Computed values

When Na (Im-3m) at ambient pressure is measured, the C44 is 4.19 GPa (single crystal, 299 K, low reliability) and the Poisson's ratio is 0.315.
Q: What does DFT-PBEsol give for bcc Na (under an applied pressure of 6 GPa)?
A: The elastic tensor component C44 is 11.72 GPa and the ν_H is 0.403.

Task: estimate the PET-OMat-S (machine-learned potential) result for CdSrGe [P-6m2, hexagonal].
Answer: K_0 39 GPa

Q: What does DFT-PBEsol give for TiTa2N3 [P-6m2]?
A: The V/N is 10 A^3/atom.

Task: estimate the DFT-PBEsol result for Al3Ba3Si2GeH3 [R3, rhombohedral].
Answer: heat of formation -0.5 eV atom⁻¹

Q: What does HSE06@PBE give for SnSi5 [I-4m2, tetragonal]?
A: The calculated band gap is 0.8 eV.

Task: estimate the SevenNet-0 (machine-learned potential) result for AlCuAgNb [P4mm, tetragonal] (remark: doubtful: it relaxed to a cell whose proportions differ from the given one's by over 8%; without LO-TO splitting).
Answer: highest-frequency Γ mode without LO–TO splitting 377 cm^-1

Q: What does WC give for rock salt CaS (+1% [001] uniaxial strain)?
A: The harmonic average of the effective mass of holes over crystal directions is 0.475 mₑ.

In experiments on AlSb (F-43m), the volume is 28.86 Å³/atom (diffraction).
Task: estimate the DFT-PBE result for AlSb [F-43m, cubic].
Answer: V/N 30 A^3/atom

Experiment gives CdS (F-43m) a volume of 24.81 Å³/atom (diffraction).
Q: What does DFT-PBEsol give for CdS [Cmc21, orthorhombic]?
A: The V/N is 25 A^3/atom.

Task: estimate the rev-vdW-DF2 result for Ge2STe [R3m] (+1% biaxial strain in the (0001) plane).
Answer: Voigt–Reuss–Hill shear modulus 14.79 GPa, Hill-averaged Young's modulus 39.31 GPa, elastic tensor component C11 94.65 GPa, elastic tensor component C12 26.28 GPa and elastic tensor component C13 22.74 GPa

Task: estimate the optB88-vdW result for Ba2N [R-3m, rhombohedral] ((0001)-plane biaxial strain: +3%, cell clamped out of plane).
Answer: lowest optical phonon frequency at Γ (imaginary shown as negative) 62.37 cm^-1

As measured, Pd3Nb (I4/mmm) has a volume of 15.01 Å³/atom (diffraction).
Q: What does DFT-PBE give for alpha-Pd3Nb?
A: The V/N is 16 A^3/atom.

Q: What does DFT-PBE give for AlGaN2 [R3m, rhombohedral] ((0001) in-plane biaxial strain of +0.8%)?
A: The harmonic average of the effective mass of holes over crystal directions is 0.487 mₑ.

Q: What does WC give for δ′-Al3Li?
A: The DOS within ~0.2 eV of E_F is 0.313 states/eV per atom and the average Fermi velocity is 11.97 10⁵ m/s.

Task: estimate the SCAN result for w-BN [P63mc] (+1.5% shear strain between [11-20] and [0001]).
Answer: average electron effective mass 0.41 mₑ

Measurements on Al2Cu (I4/mcm) find a volume of 14.96 Å³/atom (diffraction).
Q: What does DFT-PBE give for Al2Cu [P-3m1, trigonal]?
A: The V/N is 15 A^3/atom.

Experiment gives HfB2 (P6/mmm) at ambient pressure a shear modulus of 228 GPa. Experiment gives HfB2 (hexagonal, P6/mmm) at ambient pressure a Young's modulus of 480 GPa.
Task: estimate the PET-OMAD-S (machine-learned potential) result for AlB2-type HfB2 [P6/mmm, hexagonal] (under an applied pressure of 2.5 GPa).
Answer: Voigt–Reuss–Hill shear modulus 212.2 GPa, Hill-averaged Young's modulus 487.7 GPa, elastic tensor component C11 548.0 GPa, elastic tensor component C12 48.07 GPa, elastic tensor component C13 132.6 GPa and elastic tensor component C33 372.1 GPa

Q: What does DFT-PBE give for ZnBeS2 [P-4m2, tetragonal]?
A: The average electron effective mass is 0.41 mₑ.

Task: estimate the DFT-PBEsol result for SnCd3Te4 [P4/mmm, tetragonal].
Answer: V/N 28 A^3/atom

Task: estimate the SevenNet-0 (machine-learned potential) result for MoWCSi [Pmm2, orthorhombic] (remark: doubtful: it relaxed to a cell whose proportions differ from the given one's by over 8%; without LO-TO splitting).
Answer: highest-frequency Γ mode without LO–TO splitting 571 cm^-1

Q: What does DFT-r2SCAN give for Mo2W [P-3m1, trigonal]?
A: The bulk resistivity at room temperature is 6 uOhm cm.

In experiments on unstrained CdO (rocksalt, Fm-3m), the highest zone-centre phonon is 262 cm⁻¹ (infrared measurements).
Q: What does PBE+D3(BJ) give for CdO [Fm-3m, cubic] ((111) in-plane biaxial strain of +0.75%) (remark: without LO-TO splitting)?
A: The highest-frequency Γ mode without LO–TO splitting is 245 cm^-1.

Task: estimate the PBE+D3 result for In2SbP [P-4m2].
Answer: V/N 31 A^3/atom

When unstrained Sb (R-3m) is measured, the volume is 30.20 Å³/atom (diffraction).
Task: estimate the DFT-r2SCAN result for gray antimony (Sb) ((10-10) in-plane biaxial strain of -1%).
Answer: V/N 31 A^3/atom